Simulation summary

Measurements on InAs (F-43m) find a volume of 27.79 Å³/atom (diffraction). At the PET-OMAD-S (machine-learned potential) level, wurtzite indium monoarsenide (space group P6_3mc) shows a V/N of 28 Å3/atom.

At the DFT (LDA) level, CdHgSTe (space group Cm) shows a V/N of 29 Å3/atom.

At the hybrid DFT (HSE06) level, ordered SnSe1.5S0.5 (space group Fmm2) shows a V/N of 25 Å3/atom.

As measured, CdTe (F-43m) has a volume of 34.01 Å³/atom (diffraction). At the DFT (r2SCAN) level, cubic cadmium(II) telluride shows a V/N of 35 Å3/atom.

According to DFT-PBEsol, ordered InAs0.4Sb0.6 (space group Imm2) (ε_biax = -3% in the (001) plane) has a V/N of 31 Å3/atom.

According to vdW-DF2, Ca6Se3O2 (space group C2/m) has a V/N of 24 Å3/atom.

At the DFT (r2SCAN) level, ZrBaP2O8 (space group P-3m1) shows a V/N of 15 Å3/atom.

At the DFT-PBEsol level, TiGeN2O (space group Cc) shows a V/N of 15 Å3/atom.

At the PET-OMat-S (machine-learned potential) level, GaNiMo2 (space group F-43m) shows a V/N of 14 Å3/atom.

According to DFT (r2SCAN), ordered HgS0.25Te0.75 (space group R3m) has a V/N of 33 Å3/atom.

According to rVV10, Ir4YMg (space group F-43m) has a V/N of 18 Å3/atom.

At the hybrid DFT (HSE06) level, AlTa2C MAX phase (space group P6_3/mmc) (ε_biax = -3% in the (11-20) plane) shows a V/N of 14 Å3/atom.

According to r2SCAN+SOC, ordered In0.5Al0.5BP2 (space group Pmm2) has a V/N of 17 Å3/atom.

According to DFT (r2SCAN), AlAuHf (space group F-43m) has a V/N of 20 Å3/atom.

At the DFT (r2SCAN) level, TlCsO2 (space group R3m) shows a V/N of 19 Å3/atom.

Experiment gives InZr3 (Pm-3m) a volume of 22.18 Å³/atom (diffraction). According to DFT (r2SCAN), InZr3 (space group I4/mmm) has a V/N of 23 Å3/atom.

According to DFT (r2SCAN), In3GaAlSb5 (space group R3m) has a V/N of 33 Å3/atom.

According to BLYP, In3AgSb2Te2 (space group P-4m2) (ε_biax = +3% in the (001) plane) has a V/N of 40 Å3/atom.

According to DFT (LDA), ZnCs2Cl3F2 (space group Amm2) (remark: doubtful: it relaxed to a cell whose proportions differ from the given one's by over 8%) has a V/N of 24 Å3/atom.

According to PBEsol0, ZrSiC2 (space group R3m) has a V/N of 13 Å3/atom.

At the DFT-PBEsol level, AlIn5P4Sb2 (space group P3m1) (+0.75% uniaxial deformation along [1-100]) shows a V/N of 27 Å3/atom.

At the DFT-PBEsol level, MgTa2O5 (space group Cmcm) shows a V/N of 14 Å3/atom.

At the vdW-DF-C09 level, SnHfS4 (space group P3m1) (ε_biax = -1.5% in the (0001) plane) shows a V/N of 22 Å3/atom.

According to r2SCAN+rVV10, ordered GeS0.5Te0.5 (space group R3m) (external pressure of 2 GPa) has a V/N of 23 Å3/atom.